{"formula": "K₂FeGe₃Se₈", "sg": "No. 4", "xc": "HSE06", "site-resolved spin magnetic moment of Fe [μB]": 3.50}
{"formula": "B2 RhGa", "sg": "No. 221", "xc": "optB88-vdW", "formation energy per atom [eV per atom]": -0.60, "lab value": "formation enthalpy -146 kJ/mol, or -0.759 eV per atom (give or take 0.024, by direct synthesis calorimetry)"}
{"formula": "hübnerite (manganese(II) tungstate)", "xc": "r2SCAN+rVV10", "mean atomic volume [Å^3/atom]": 11.3, "lab value": "volume 11.50 Å³/atom (diffraction)"}
{"formula": "Nb₄AlC₃ MAX phase", "xc": "AM05", "length of lattice vector a [Å]": 3.114, "length of lattice vector c [Å]": 24.145, "lab value": "a = 3.13, c = 24.121 Å (powder, X-ray diffraction)"}
{"formula": "2-MnP4", "sg": "P-1", "xc": "PBE+U", "magnetic moment [Bohr magnetons per atom]": 0.88}
{"formula": "GaV₄S₈", "sg": "No. 216", "xc": "r2SCAN", "bulk modulus B_0 [GPa]": 82, "lab value": "bulk modulus 116.3 GPa (single crystal, 295 K, single-crystal synchrotron X-ray diffraction in a diamond anvil cell)"}
{"formula": "C15 HfCo2", "sg": "Fd-3m", "xc": "optB88-vdW", "length of lattice vector a [Å]": 6.839, "lab value": "a = 6.918 Å (C15 Cu2Mg type)"}
{"formula": "stibnite antimony(III) sulfide", "xc": "AM05", "calculated band gap [eV]": 1.27, "lab value": "band gap 1.68 eV"}
{"formula": "sigma-Ta₂Al", "sg": "No. 136", "xc": "BEEF-vdW", "length of lattice vector a [Å]": 9.941, "length of lattice vector c [Å]": 5.221, "lab value": "a = 9.828, c = 5.232 Å (Nb2Al type)"}
{"formula": "strontium dihydroxide (Sr(OH)₂)", "sg": "No. 62", "xc": "PBE", "formation energy per atom [eV per atom]": -1.84, "lab value": "formation enthalpy -959.4 kJ/mol (298 K)"}
{"formula": "paraelectric antimony sulfide iodide", "xc": "r2SCAN+D3", "optical permittivity ε_opt": 8.94, "lab value": "SbSI (phase not stated): electronic permittivity 10 (along c, 295 K)"}
{"formula": "chalcopyrite copper indium disulfide", "xc": "HSE06", "Debye characteristic temperature [K]": 289, "lab value": "Debye temperature 273 K (roquesite, extrapolated to 0 K)"}
{"formula": "lithium perchlorate (LiClO₄)", "sg": "No. 62", "xc": "vdW-DF3-opt2", "mean atomic volume [Å^3/atom]": 11.7, "lab value": "volume 11.91 Å³/atom (173 K, diffraction)"}
{"formula": "BaTi5O11", "sg": "P21/c", "xc": "HSE06+D3", "formation energy per atom [eV per atom]": -3.25}
{"formula": "antimony sulfide bromide (SbSBr)", "sg": "No. 62", "xc": "r2SCAN", "length of lattice vector b [Å]": 3.976, "lab value": "a = 8.26, b = 3.97, c = 9.79 Å (diffraction, on the paper's own axes)"}
{"formula": "zinc-blende indium(III) arsenide", "sg": "No. 216", "xc": "HSE06+D3", "isotropic shear modulus [GPa]": 31.0, "polycrystalline Young's modulus E [GPa]": 80.3, "effective isotropic Poisson ratio": 0.294, "elastic constant C11 [GPa]": 91.1, "elastic constant C12 [GPa]": 52.1, "elastic constant C13 [GPa]": 52.1, "lab value": "shear modulus 28 GPa, Young's modulus 76 GPa (polycrystal), Poisson's ratio 0.282 (isotropic average of measured elastic constants), C11 83.3 GPa (cubic ZnS structure), C12 45.3 GPa (cubic ZnS structure)"}
{"formula": "Ba2V4Te3O18", "sg": "C2/c", "xc": "HSEsol", "formation energy per atom [eV per atom]": -2.18}
{"formula": "A15 V₃Sn", "sg": "No. 223", "xc": "r2SCAN", "formation energy per atom [eV per atom]": -0.15, "lab value": "formation enthalpy -66.9 kJ/mol (cubic, 298 K)"}
{"formula": "Na3WO4Cl", "sg": "P4/nmm", "xc": "revPBE", "length of lattice vector a [Å]": 7.753, "length of lattice vector c [Å]": 5.516, "lab value": "a = 7.518, c = 5.36 Å (293 K, diffraction)"}
{"formula": "Rb2CuCl4", "sg": "Cmce", "xc": "r2SCAN+D3", "site-resolved spin magnetic moment of Cu [μB]": 0.58}
{"formula": "LiIn", "sg": "Fd-3m", "xc": "PBE", "mean atomic volume [Å^3/atom]": 20.5, "lab value": "volume 19.53 Å³/atom (diffraction)"}
{"formula": "cesium tetrachlorocuprate(II) (Cs₂CuCl₄)", "sg": "No. 62", "xc": "vdW-DF-cx", "elastic constant C33 [GPa]": 24.2, "elastic constant C44 [GPa]": 1.9, "elastic constant C66 [GPa]": 3.8}
{"formula": "Re₄Si₇", "sg": "No. 8", "xc": "r2SCAN", "length of lattice vector a [Å]": 23.149, "length of lattice vector b [Å]": 3.141, "length of lattice vector c [Å]": 8.287, "crystallographic angle β [°]": 92.82}
{"formula": "pyrochlore yttrium dititanate", "sg": "No. 227", "xc": "r2SCAN", "formation energy per atom [eV per atom]": -3.64, "lab value": "formation enthalpy -3870 kJ/mol (powder, 298.15 K, oxide melt solution calorimetry)"}